{"compound": "Sn2Se3", "space_group": "R-3m", "method": "DFT-LDA", "cell volume per atom [Å^3/atom]": 24}
{"compound": "RuF2I2", "space_group": "Cmmm", "method": "r²SCAN+rVV10", "remark": "not the ground state; doubtful: it relaxed to a cell whose proportions differ from the given one's by over 8%", "cell volume per atom [Å^3/atom]": 23}
{"compound": "VCu3", "space_group": "Pmmn", "method": "SOGGA11", "cell volume per atom [Å^3/atom]": 13}
{"compound": "PdMnO2", "space_group": "R-3m", "method": "r2SCAN meta-GGA", "cell volume per atom [Å^3/atom]": 12}
{"compound": "C18H16S2", "space_group": "P2_1/c", "system": "pressure: 1.5 GPa", "method": "r²SCAN+rVV10", "cell volume per atom [Å^3/atom]": 9, "lab value": "C18H16S2 (P21/c) at ambient pressure: volume = 10.58 Å³/atom (300 K, diffraction)"}
{"compound": "Sc3Ni2Al", "space_group": "P4/mmm", "method": "DFT (PBEsol)", "cell volume per atom [Å^3/atom]": 17}
{"compound": "YCo2Ge2", "space_group": "I4/mmm", "method": "vdW-DF-cx", "cell volume per atom [Å^3/atom]": 15}
{"compound": "GaPbIO6", "space_group": "P312", "method": "DFT (PBEsol)", "cell volume per atom [Å^3/atom]": 14}